At the BEEF-vdW level, Sc₂TiN₃ (No. 71) (cell parameters taken from Sc₂ZrN₃) shows a density of states within about 0.2 eV of the Fermi level of 0.304 states/eV per atom.

At the AM05 level, Mg₂LaPtGa (No. 107) shows a density of states within about 0.2 eV of the Fermi level of 0.593 states/eV per atom.

According to rev-vdW-DF2, CuAlTe2 (R3m) (+4.5% uniaxial strain along [1-100], other dimensions held) has a density of states within about 0.2 eV of the Fermi level of 0.119 states/eV per atom.

According to r²SCAN, InCrO₂ (No. 166) (+1.5% biaxial (112̄0) strain at constant perpendicular cell length) has a density of states within about 0.2 eV of the Fermi level of 0.039 states/eV per atom, a largest spin moment on one atom of 2.615 μB, an energy relative to the unstrained cell of 7.018 meV/atom and a mean in-plane stress, positive in tension of 5.655 GPa.

According to HSE, hcp Ni (No. 194) (remark: doubtful: the run may have ended in a false, metastable or unconverged electronic or spin state) has a density of states within about 0.2 eV of the Fermi level of 0.356 states/eV per atom, a spin polarisation near the Fermi level of -31.83 % and a largest spin moment on one atom of 0.950 μB. In the lab, Ni (Fm-3m) shows an ordered moment of 0.6 μB (for Ni, reduced to saturation at 0 K).

At the GGA-PBEsol level, Pt7Au (Fm-3m) (remark: doubtful) shows a density of states within about 0.2 eV of the Fermi level of 1.512 states/eV per atom.

According to GGA-PBEsol, Zr4GaSnC2 (P-6m2) has a density of states within about 0.2 eV of the Fermi level of 0.296 states/eV per atom, a shear modulus (Hill average) of 95.21 GPa, a Young's modulus (Hill average) of 232.8 GPa, an elastic constant C11 of 270.5 GPa, an elastic constant C12 of 76.56 GPa and an elastic constant C13 of 79.81 GPa.

At the GGA-PBEsol level, HfZr2N (C2) shows a density of states within about 0.2 eV of the Fermi level of 0.597 states/eV per atom.

At the HSE level, Ba₂YO₄ (No. 139) (cell parameters taken from Ba₂InO₄) shows a density of states within about 0.2 eV of the Fermi level of 0.794 states/eV per atom.

According to TM, BaVNiAs₂ (No. 119) (cell parameters taken from BaVNiP₂) has a density of states within about 0.2 eV of the Fermi level of 0.488 states/eV per atom, a spin polarisation near the Fermi level of 61.61 % and a largest spin moment on one atom of 1.155 μB.

According to r2SCAN+SOC, IrNi (No. 123) (cell parameters taken from IrRh) has a density of states within about 0.2 eV of the Fermi level of 1.365 states/eV per atom, a largest spin moment on one atom of 0.877 μB and a largest orbital moment on one atom, in size of 0.117 μB.

According to r²SCAN, LiZnN (R3m) has a density of states within about 0.2 eV of the Fermi level of 0.147 states/eV per atom.

According to GGA-PBEsol, MoB₃ (No. 166) has a density of states within about 0.2 eV of the Fermi level of 0.120 states/eV per atom, a shear modulus (Hill average) of 231.3 GPa, a Young's modulus (Hill average) of 545.2 GPa, an elastic constant C11 of 618.7 GPa, an elastic constant C12 of 110.1 GPa and an elastic constant C13 of 166.4 GPa.

At the GGA-PBEsol level, ZrNb₂Al₂ (No. 127) shows a density of states within about 0.2 eV of the Fermi level of 0.641 states/eV per atom, a shear modulus (Hill average) of 93.89 GPa, a Young's modulus (Hill average) of 232.0 GPa, an elastic constant C11 of 272.0 GPa, an elastic constant C12 of 65.89 GPa and an elastic constant C13 of 102.8 GPa.

At the GGA-PBEsol level, ReIr₃ (No. 194) (remark: doubtful) shows a density of states within about 0.2 eV of the Fermi level of 0.773 states/eV per atom.

At the r2SCAN-L level, Y2CuGe (Amm2) shows a density of states within about 0.2 eV of the Fermi level of 0.709 states/eV per atom and a mean Fermi velocity of 2.440 10⁵ m/s.

At the LAK level, ScZrTi₂P₂ (No. 107) shows a density of states within about 0.2 eV of the Fermi level of 0.640 states/eV per atom.

At the r²SCAN level, CrNiO3 (R-3) shows a density of states within about 0.2 eV of the Fermi level of 0.361 states/eV per atom and a largest spin moment on one atom of 1.789 μB.

According to PBEsol+D3, In3BN2P2 (P-4m2) (+1.5% biaxial strain in the (001) plane) has a density of states within about 0.2 eV of the Fermi level of 0.099 states/eV per atom.

According to GGA-PBEsol, CuAl₂ (No. 63) (cell parameters taken from RhAl₂) has a density of states within about 0.2 eV of the Fermi level of 0.373 states/eV per atom, a Drude plasma energy (mean over directions) of 9.740 eV and a resistivity times mean free path, ρλ (mean over directions) of 6.348 10⁻¹⁶ Ω m².

According to r²SCAN, TaRh₂B₄ (No. 71) has a density of states within about 0.2 eV of the Fermi level of 0.209 states/eV per atom.

According to r2SCAN+rVV10, TaNb₂S₂Se₄ (No. 156) has a density of states within about 0.2 eV of the Fermi level of 0.605 states/eV per atom.

According to HSE, CaNiPd (No. 74) has a density of states within about 0.2 eV of the Fermi level of 0.336 states/eV per atom.

According to r2SCAN+SOC, Ag2Cu3Al3 (R32) has a density of states within about 0.2 eV of the Fermi level of 0.298 states/eV per atom.

According to GGA-PBEsol, BaCu₂AsP (No. 107) (cell parameters taken from BaRh₂AsP) has a density of states within about 0.2 eV of the Fermi level of 0.507 states/eV per atom, a Drude plasma energy (mean over directions) of 4.359 eV, a Drude plasma energy (in the basal plane) of 4.716 eV, a Drude plasma energy (along c) of 3.540 eV, a resistivity times mean free path, ρλ (mean over directions) of 14.69 10⁻¹⁶ Ω m² and a resistivity times mean free path, ρλ (in the basal plane) of 12.46 10⁻¹⁶ Ω m².

At the optB88-vdW level, CuSnS₃ (No. 148) (uniaxial strain ∥ [0001]: -1.5%) shows a density of states within about 0.2 eV of the Fermi level of 0.733 states/eV per atom.

At the DFT-LDA level, CdSiN₂ (No. 119) shows a density of states within about 0.2 eV of the Fermi level of 0.128 states/eV per atom.

At the DFT-LDA level, PtRh₃ (No. 25) (cell parameters taken from PtAu₃) shows a density of states within about 0.2 eV of the Fermi level of 2.267 states/eV per atom and a mean Fermi velocity of 2.630 10⁵ m/s.

At the HSE level, beta-Sn (uniaxial strain ∥ [100]: +1.5%) shows a density of states within about 0.2 eV of the Fermi level of 0.417 states/eV per atom, a mean Fermi velocity of 14.25 10⁵ m/s, an energy relative to the unstrained cell of 1.072 meV/atom and a uniaxial stress, positive in tension of 0.615 GPa.

According to N12, LaSc₂Zn (No. 99) has a density of states within about 0.2 eV of the Fermi level of 1.468 states/eV per atom and a mean Fermi velocity of 1.875 10⁵ m/s.

According to WC, Ti₄In₃ (No. 191) has a density of states within about 0.2 eV of the Fermi level of 0.551 states/eV per atom.

According to GGA-PBEsol, MnP-type VS (+1% biaxial (001) strain at constant perpendicular cell length) has a density of states within about 0.2 eV of the Fermi level of 0.921 states/eV per atom, an energy relative to the unstrained cell of 3.136 meV/atom and a mean in-plane stress, positive in tension of 3.727 GPa.